Ga1 Pd1 (Pm-3m) by TM -> atomic volume 14.3 Å^3/atom; vs measured: Ga1 Pd1 (P213): volume = 14.68 Å³/atom (295 K, diffraction)
ZrMo2O8 (C2/m), +1.12% shear strain between [100] and [010] by rVV10 -> lowest optical phonon frequency at Γ (imaginary shown as negative) 66.45 cm-1
Br2 V1 (P-3m1) by LDA+U -> largest local spin magnetic moment μ_spin 2.719 Bohr magnetons
Ge2S3Te (P3m1) by r²SCAN+rVV10 -> lowest optical phonon frequency at Γ (imaginary shown as negative) 21.69 cm-1
HgTl2PbBr4 (C2/m), -0.75% biaxial strain in the (010) plane by PBEsol -> E_strain 0.281 meV per atom, half-trace of the in-plane stress tensor (compression negative) -0.187 GPa
ordered Mg0.4Cd0.2Zn0.4Se (R3m) by PBEsol (remark: without LO-TO splitting) -> highest optical phonon frequency at Γ 317 cm-1
Al2 Cu1 Ni3 (P4/mmm) by r²SCAN -> E_form -0.46 eV per atom
AgTaO3 (Pm-3m) by r²SCAN -> theoretical band-gap energy 2.38 eV
Bi1 In1 O4 (Cmcm) by HSE06 (remark: without LO-TO splitting) -> highest optical phonon frequency at Γ 715 cm-1
Gd1 O4 Sb1 (P2/c) by optB86b-vdW+U -> average electron effective mass 0.41 mₑ
Cu3Au-type Cu3Pt by HSE06 -> atomic volume 12.8 Å^3/atom
Na2BaSrSb2 (P-4m2) by r²SCAN -> theoretical min. direct gap 1.803 eV
grumiplucite (HgBi2S4) by TPSS (remark: doubtful: it includes the strain energy of another functional's geometry) -> E_form -0.33 eV per atom
Mn1 O1 (R3m) by HSE06 -> ω_max(Γ) of the simulation cell 515.5 cm-1, largest local spin magnetic moment μ_spin 4.189 Bohr magnetons; vs measured: Mn1 O1 (Fm-3m): ordered moment = 5 μB (for Mn, neutron diffraction)
Al1 Ru2 Sc3 (P4/mmm) by PBEsol+SOC -> D(E) averaged from about 0.2 eV below to about 0.2 eV above EF 0.524 states/eV per atom
K2TeS2 (Cmc21) by PBEsol (remark: doubtful) -> εs 15.6